DFT results

r2SCAN gives ordered Ga0.5Al0.5N (space group Pmn21) ((001) biaxial strain, ε = -1.5%) a volume of 10.7 Å³ per atom.
PBEsol predicts that InSnSb2 (space group R-3m) has a volume of 27.8 Å³ per atom.
PBEsol gives NbB4 (space group P63/mmc) a volume of 8.7 Å³ per atom.
vdW-DF2 predicts that CsSnFBr2 (space group P21/m) has a volume of 34.6 Å³ per atom.
MACE-MPA-0 (machine-learned potential) predicts that ordered Ga0.5In0.5As0.25Sb0.75 (space group R3m) has a volume of 31.6 Å³ per atom.
r²SCAN+rVV10 gives Na3H2At (space group I4/mmm) ((001) biaxial strain, ε = -1%) a volume of 20.3 Å³ per atom.
rigid-ion Morse (force field) gives ordered Mg0.5Zn0.5O (space group P-4m2) a volume of 11.9 Å³ per atom.
PBEsol+D3(BJ) gives zinc-blende boron phosphide a volume of 11.3 Å³ per atom. When it is measured, the volume is 11.77 Å³/atom (diffraction).